Computed values

compound, symmetry, system, theory, remark, VBM depth below vacuum [eV], experiment
Li2TaNbO6, Amm2, "(010) surface plane, slab thickness = 9.8 Å", PBEsol, -, 7.60, -
wurtzite CdSe, P63mc, "(10-10) surface, 7.5 Å film", PBEsol, -, 5.70, CdSe (P63mc): ionisation energy 6.65 eV
monoclinic zirconia, P21/c, "(001) surface plane, slab thickness = 8.0 Å", PBE, -, 7.11, -
monoclinic calcium carbide-II, -, "(010) surface plane, slab thickness = 4.1 Å", HSE06@PBE, -, 6.73, -
cubic silver oxide, -, "(111) surface plane, slab thickness = 10.9 Å", revPBE, -, 4.94, -
ordered GeS0.5Se0.5, -, "neutral Se vacancy in a sheet, 32-atom supercell", LDA, -, 4.64, -
3C-silicon carbide, F-43m, "(110) surface plane, 13.9 Å film with H-terminated surfaces", PBEsol, -, 5.04, -
ordered Hf0.2Zr0.8O2, I4/m, "(101) surface plane, slab thickness = 8.5 Å", LDA, -, 6.67, -
alpha-quartz silica, -, "(0001) surface plane, slab thickness = 11.0 Å", PBE, -, 8.39, SiO2 (amorphous): ionisation energy 9.4 eV
MoSSe, P-3m1, "sheet, 3 layers", PBE+D3(BJ), doubtful, 4.58, -
rock-salt NaF, Fm-3m, "(001) surface, 11.7 Å film", PW91, -, 6.87, -
CdSnO3 (cadmium metastannate), -, "slab cut parallel to the (0001) plane, approximately 15 Å thick, indexed in the ordered unit cell, with Zn on the outermost Cd sites", WC, -, 7.08, -
beta-GaSe, P63/mmc, "sheet, 2 layers", revPBE+D3, -, 5.33, GaSe (phase not stated): ionisation energy 5.4 eV
VF4 (vanadium tetrafluoride), -, "O-for-F substitution (1-fold site) in a sheet, with 6.25% oxygen", PW91, -, 7.46, -
SnSe2 (tin diselenide), -, 2D form, PBE+D3(BJ), -, 5.78, -
ordered Si0.5Sn0.5, P-6m2, "(0001) surface plane, 7.0 Å film with H-terminated surfaces", PBEsol, -, 4.54, -
SiSSe, P3m1, "2D form, 1 ML", optB86b-vdW, doubtful, 5.77, -
SnSiO4, Cmmm, "(010) surface, 6.5 Å film", HSE06@PBE, -, 8.89, -
InGa2As3, I-4m2, "(100) surface plane, slab thickness = 4.2 Å", RPBE, -, 4.89, -
CdZnSSe, P3m1, "(11-20) surface, 6.0 Å film", PBEsol, -, 5.94, -
Cu2ZrWO6, R-3, "(11-20) surface plane, slab thickness = 7.8 Å", PBEsol, -, 5.63, -
WSSe, -, "Cr substituting for W in a sheet, 14.3% Cr", PBE, doubtful, 4.98, -
titanium dioxide(B), C2/m, "(100) surface plane, slab thickness = 5.8 Å", PBE+U, -, 7.80, "TiO2 (anatase, I41/amd): ionisation energy 7.3 eV (valence band maximum relative to vacuum)"
VCrBr6, -, 2D form, HSE06, "doubtful: the cells may be in different spin or electronic states, so their differences needn't come from the stated change", 6.90, -
3R-MoS2, R3m, "sheet, 2 layers", optB86b-vdW, doubtful, 5.58, "MoS2 (2H monolayer, P63/mmc): ionisation energy 6.02 eV (monolayer, UPS)"
Al2NP, P3m1, "(11-20) surface plane, slab thickness = 7.0 Å", revPBE, -, 5.25, -
BN (boron nitride), P-6m2, "2D form, 2 ML", r2SCAN, doubtful, 6.11, -
In2SeS, Pm, "sheet, 2 layers", HSE06@PBE, -, 6.26, -
GeTiO3, R-3, "2D form, 1 ML", rVV10, -, 5.86, -
ordered Ga0.8Al0.2P, R3m, "(11-20) surface plane, slab thickness = 5.8 Å", PBEsol, -, 5.45, -
ordered Sc0.5In0.5N, -, "slab cut parallel to the (110) plane, parent-cubic {100} orientation, with a thickness of about 9 Å", vdW-DF2, -, 3.97, -
KC, Immm, "(100) surface plane, slab thickness = 9.3 Å", HSE03, -, 4.49, -